| compound | symmetry | system | method | remark | result | experimental value |
|---|---|---|---|---|---|---|
| scrutinyite (lead dioxide) | - | (100) slab, 10.1 Å thin film | GGA-PBEsol | - | average nearest-neighbor distance 2.121 Å; distance between the top and bottom atomic planes of the slab 9.842 Å; minimum distance between any two atoms 2.081 Å | - |
| PtTe | - | (10-10) film, about 7 Å thick, with Se for the outermost Te | GGA-PBEsol | - | average nearest-neighbor distance 2.696 Å; out-of-plane distance between the outermost atoms 5.342 Å; distance from a substituent to the closest unsubstituted atom of the slab 2.691 Å | - |
| scheelite-type KO<sub>4</sub>I | - | neutral copper at an interstitial site, 24-atom supercell, referenced to the pure elements | revPBE+D3(BJ) | doubtful: it includes the strain energy of another functional's geometry | E<sub>f</sub> -0.6 eV | - |
| ThIrGa | P31m, trigonal | - | GGA-PBEsol | - | density of states within about 0.4 eV of the Fermi energy 0.620 states/eV per atom | - |
| hexagonal Laves phase ZrOs<sub>2</sub> | - | - | r²SCAN | - | atomic volume 17 Å3/atom | volume = 16.57 Å³/atom (diffraction) |
| HZO(010) | Pmmn, orthorhombic | 3.5 Å thin film | DFT-LDA | - | ionisation energy 6.3 eV | - |
| SiC | C2/m | (100) surface, 10.0 Å film | HSE | - | electron affinity (EA) 3.1 eV | SiC (6H, P63mc): electron affinity = 3.8 eV |
| L10 AuCu | P4/mmm, tetragonal | nickel on the copper site, 1 out of 16 | GGA-PBE | - | density of states within about 0.4 eV of the Fermi energy 0.348 states/eV per atom | - |
| Fe<sub>3</sub>Co(010) | Cmmm, orthorhombic | 6.0 Å thin film | GGA-PBE | - | average nearest-neighbor distance 2.433 Å; distance between the top and bottom atomic planes of the slab 4.051 Å; minimum distance between any two atoms 2.385 Å | - |
| Pb<sub>4</sub>SO<sub>3</sub> | Pm, monoclinic | - | rVV10 | - | atomic volume 23 Å3/atom | - |
| KLiTa<sub>2</sub>O<sub>6</sub> | R3, rhombohedral | neutral oxygen vacancy (4-fold site), 30-atom supercell, referenced to the pure elements | r2SCAN+D3(BJ)-ATM | doubtful: it includes the strain energy of another functional's geometry | E<sub>f</sub> 6.6 eV | - |
| TiVC<sub>2</sub>(110) | P4/mmm, tetragonal | 6.3 Å thin film | GGA-PBEsol | - | density of states within about 0.2 eV of the Fermi energy 0.280 states/eV per atom | - |
| PtCoO<sub>2</sub> | R-3m, rhombohedral | silver on the cobalt site, 1 out of 7 | GGA-PBEsol | - | energy of substitution 4.4 eV | - |
| MoSeTe | P6<sub>3</sub>mc, hexagonal | two-dimensional crystal, 2-layer | HSE06@PBE | doubtful | electron affinity (EA) 4.4 eV | - |
| Al<sub>3</sub>GaBAs<sub>5</sub> | R3m, rhombohedral | - | GGA-PBE | doubtful: the k-mesh, or the interpolation on it, may be too coarse | a-axis lattice constant 3.993 Å; unit-cell parameter c 47.78 Å | - |
| Al<sub>3</sub>BN<sub>4</sub> | - | two-dimensional crystal | RPBE | - | ionisation energy 5.2 eV | - |
| rock-salt ScN | Fm-3m | (001) surface, 20.3 Å film | DFT-LDA | - | specific surface energy 1.5 J/m² | - |
| beryllium chloride | P-3m1, trigonal | two-dimensional crystal, 3-layer | optB88-vdW | - | electron affinity (EA) 1.9 eV | - |
| sodium yttrium sulfide | R-3m, rhombohedral | neutral native sulfur interstitial, 28-atom supercell, referenced to the pure elements | PET-OMat-S (machine-learned potential) | - | E<sub>f</sub> 1.5 eV | - |
| zinc metastannate(100) | C2/m, monoclinic | 10.4 Å thin film | PBE+D3 | - | ionisation energy 6.7 eV | - |
| K<sub>2</sub>TaAsO<sub>6</sub> | Fm-3m, cubic | - | GGA-PBE | - | ρ<sub>calc</sub> 6.069 g/cm³; average nearest-neighbor distance 2.068 Å; a-axis lattice constant 7.779 Å; average distance from K to its 3 nearest neighbors 2.751 Å | - |
| Ba<sub>2</sub>LaCu<sub>2</sub>TaO<sub>8</sub> | P4/mmm, tetragonal | nitrogen on the oxygen site (2-fold site), 1 out of 16 | GGA-PBE | - | energy of substitution 5.0 eV | - |
| α-Zr | P63/mmc | (11-20) surface, 9.6 Å film | BLYP | doubtful: it includes the strain energy of another functional's geometry | specific surface energy 1.3 J/m² | Zr (α (hcp), P63/mmc): mean surface energy = 1.9 J/m² |
| WMoIrCo<sub>2</sub>Cu<sub>3</sub> | Pm, monoclinic | - | PET-OMat-S (machine-learned potential) | - | atomic volume 13 Å3/atom | - |
| Ba<sub>2</sub>ZrSnO<sub>6</sub> | P4/mmm, tetragonal | - | SevenNet-0 (machine-learned potential) | - | Voigt–Reuss–Hill shear modulus 84.95 GPa; E<sub>Hill</sub> 213.5 GPa; maximum phonon frequency at Γ (simulation cell) 708.0 cm⁻¹ | - |
| Ga<sub>2</sub>AlAsN<sub>2</sub> | Pm, monoclinic | - | GGA-PBEsol | doubtful: the result may have an error that comes from the set-up or the analysis | average distance from N to its 4 nearest neighbors 2.027 Å | - |
| CuPt-ordered Ga<sub>2</sub>AsSb(11-20) | - | 4.2 Å thin film | GGA-PBEsol | - | average nearest-neighbor distance 2.470 Å; distance between the top and bottom atomic planes of the slab 2.891 Å; minimum distance between any two atoms 2.418 Å | - |
| Li<sub>4</sub>Cl<sub>3</sub>Br(010) | C2/m, monoclinic | 7.3 Å thin film | GGA-PBE | - | electron affinity (EA) 1.9 eV | - |
| Co | Fm-3m | - | r²SCAN | - | net magnetization 1.8 Bohr magnetons per atom | saturation moment per atom = 1.7 μB (fcc, approximate value) |
| TaNbN<sub>2</sub> | Imm2, orthorhombic | hafnium on the tantalum site, 1 out of 9 | GGA-PBE | doubtful | total spin moment per cell 0.396 Bohr magnetons; maximum local spin moment 0.025 Bohr magnetons | - |
| Sn<sub>5</sub>Ge<sub>3</sub>Si<sub>2</sub> | R3m, rhombohedral | aluminum on the tin site (next to 3 Ge and 1 Sn), doped with 6.67% aluminum | r²SCAN | - | a-axis lattice constant 4.254 Å; unit-cell parameter c 53.07 Å; average distance from the dopant site to its 4 nearest neighbors 2.532 Å; relative variation of the volume per atom -1.591 % | - |
| rhodium(III) sulfide(0001) | R-3c, rhombohedral | 5.3 Å thin film | PET-OMAD-S+D3(BJ) (machine-learned potential) | - | specific surface energy 1.7 J/m² | - |